Calculated properties

ZnAl10O16 [R3m]; r2SCAN meta-GGA; lattice contribution to the thermal conductivity at 300 K, maximized over direction (Boltzmann equation, r2SCAN functional): 22.06 W/(m·K)
Hf2Co (321) surface [I4/mcm, #140]; r2SCAN meta-GGA; surface energy γ: 2.18 J/m2
Lu2O3 [Ia-3, #206]; HSE06 hybrid DFT; enthalpy of formation: -3.68 eV/atom [observed: formation enthalpy -1878 kJ/mol (powder, 298 K, combustion calorimetry)]
ZrTa2C2 (01-15) surface [R-3m, #166]; r2SCAN meta-GGA; vacuum work function: 4.08 eV
Gd5Ru2O12 [C2/m, #12]; r2SCAN meta-GGA; phonon mean free path at 50% cumulative lattice thermal conductivity at 300 K (BTE, r2SCAN): 74.5 nm; r2SCAN BTE 4ph share of heat-carrying phonon scattering at T = 300 K: 3.0 %
Ca5CuPb3 [P6_3/mcm, #193]; r2SCAN meta-GGA; density: 5.54 g/cm³; E_compound − E_competing phases: 87 meV/atom; crystal binding energy relative to isolated atoms: 3.07 eV/atom; density of states at the Fermi energy: 0.41 per eV per atom
Y4AsS2 [Cmcm, #63]; r2SCAN meta-GGA; incompressibility: 84 GPa
BaPd3Ge [Imma]; r2SCAN meta-GGA; total magnetic moment per atom: 0.00 Bohr magnetons per atom
Bi4Te [P-3m1, #164]; HSE06+D3; total magnetic moment per atom: 0.00 Bohr magnetons per atom
SrAlTaO5 [C2/c]; r2SCAN+rVV10; density: 5.93 g/cm³; E_compound − E_competing phases: 26 meV/atom; crystal binding energy relative to isolated atoms: 6.90 eV/atom
Fe4Al3Si [P4/mmm, #123], double counting: fixed, kelvin: 600; r2SCAN+DMFT at 600 K with a fixed double counting; DMFT magnetic-ion character of the band-edge states (lesser of the two edge values, 0 if there is no gap or a broad band defines it): 0.00 %
Ba3La4O9 [R3, #146]; HSE06 hybrid DFT; volume per atom: 19.6 Å3/atom
SrZnOS [Cmcm, #63]; HSE06 hybrid DFT; theoretical VBM–CBM gap: 3.56 eV
Ac3BiO7 [Cmcm, #63]; HSE06 hybrid DFT; volume per atom: 17.2 Å3/atom
La2LuSe3 (10-12) surface [P-3m1, #164]; r2SCAN meta-GGA; surface energy γ: 0.53 J/m2
Cs3MoF6 [Fm-3m], (100) surface; r2SCAN+U (remark: perhaps lowered by a distortion); surface energy γ: 0.29 J/m2